Ca₂O₃Zn [Immm, #71], (001)-plane biaxial strain: +1.2%; DFT (PBEsol); calculated E_gap: 2.59 eV
magnesium tin nitride [P3m1, #156]; HSE03; calculated E_gap: 0.53 eV; vs experiment: MgSnN2 (alloy, Fm-3m): band gap = 2.3 eV
C₂K₂Pt [P-3m1, #164]; HSEsol; calculated E_gap: 1.50 eV
A-type gadolinium oxide; r2SCANh (remark: doubtful: the k-points may have missed a band edge, or a crossing of bands); calculated E_gap: 5.32 eV; vs experiment: Gd2O3 (bixbyite, Ia-3): band gap = 5.3 eV
Ga₅PSb₄ [R3m, #160], keeping the In₅PSb₄ lattice; PBE+D3; calculated E_gap: 0.00 eV
zinc-blende CdSe [F-43m], -0.5% uniaxial strain along [110]; PBE0; calculated E_gap: 2.03 eV; vs experiment: unstrained CdSe (sphalerite, F-43m): band gap = 1.7 eV (300 K, direct)
CaMg2Sb2 [P-3m1], on the lattice of CaMg2Bi2; HSE06@PBE; calculated E_gap: 1.35 eV
ClIn₂N [Pmn2₁, #31]; HSE06@PBE; calculated E_gap: 1.56 eV